Calculated properties

We ran r2SCAN meta-GGA on thortveitite-type magnesium diarsenate and found that its volume is 11.8 Å³ per atom. Experiment gives it a volume of 11.77 Å³/atom (diffraction).

We ran PBE+D3(BJ) on ordered BiSbTe2.5Se0.5 (Pm) and found that its volume is 31.7 Å³ per atom.

We ran DFT (PBEsol) on TaMn2Al (Fm-3m) and found that its volume is 13.1 Å³ per atom.

We ran DFT (PBE) on RuPdSi4 (R-3m) and found that its volume is 15.7 Å³ per atom.

When ordered PbS0.5Se0.25Te0.25 (C2/m) is calculated with DFT (PBEsol), the volume is 28.2 Å³ per atom.

When MgCd2Zn3O6 (C2) is calculated with DFT (PBE), the volume is 13.7 Å³ per atom.

We ran DFT (PBEsol) on Fe3Co5 (Amm2) and found that its volume is 10.7 Å³ per atom.

When Hg2STe (R3m) is calculated with DFT-LDA, the volume is 29.2 Å³ per atom.

When Cs2LiSbIBr5 (Cm) is calculated with DFT (PBE), the volume is 40.3 Å³ per atom.

We ran PET-MAD-S 1.6 (machine-learned potential) on Cs2PdI2Br4 (I4/mmm) and found that its volume is 36.8 Å³ per atom. Experiment gives it a volume of 36.38 Å³/atom (diffraction).

We ran PBE+D3(BJ) on WSSe (P-3m1) and found that its volume is 18.6 Å³ per atom.

When Ga3AsSb2 (I-4m2) is calculated with DFT-LDA, the volume is 25.8 Å³ per atom.

When ScTiAl2O6 (R3) is calculated with MACE-MPA-0 (machine-learned potential), the volume is 9.8 Å³ per atom.

We ran DFT (PBEsol) on Sn2GeSi (P3m1) and found that its volume is 28.1 Å³ per atom.

When ordered Al0.5Ga0.5P (P-4m2) is calculated with MS2, the volume is 20.6 Å³ per atom.

When ordered Zr0.5Ti0.5Cl4 (P2) is calculated with SevenNet-0+D3(BJ) (machine-learned potential), the volume is 25.6 Å³ per atom.

We ran DFT (PBE) on α′-digallium trisulfide (Cc) and found that its volume is 22.9 Å³ per atom. Experiment gives it a volume of 21.34 Å³/atom (294 K, diffraction).

When cubic titanium disulphide (Fd-3m) is calculated with DFT (PBE), the volume is 19.7 Å³ per atom. As measured, TiS2 (C2/m) has a volume of 39.12 Å³/atom (diffraction).

We ran DFT (PBE) on indium gallium zinc oxide (R3m) and found that its volume is 12.1 Å³ per atom.

We ran DFT (PBE) on CoZn (P63/mmc) and found that its volume is 12.3 Å³ per atom.

We ran DFT-LDA on Nb6GaGe (Pm-3) and found that its volume is 16.3 Å³ per atom.

When ordered GaP0.5As0.5 (Pmc21) is calculated with vdW-DF, the volume is 23.8 Å³ per atom.

When C5Si3 (P3m1) is calculated with DFT (PBE), the volume is 9.5 Å³ per atom.

When zinc-blende FeN (F-43m) is calculated with MACE-MPA-0 (machine-learned potential), the volume is 9.7 Å³ per atom. Experimentally, it has a volume of 9.99 Å³/atom (diffraction).